Sn$_5$InPt$_3$ (space group C2/m) by r2SCAN -> computed band gap 0.00 eV
Ba$_3$GeO (space group R$\bar{3}$) by HSE06 -> computed band gap 0.00 eV; vs measured: Ba3GeO (orthorhombic inverse perovskite, Pnma): band gap 0.58 eV (ceramic, 300 K, diffuse reflectance)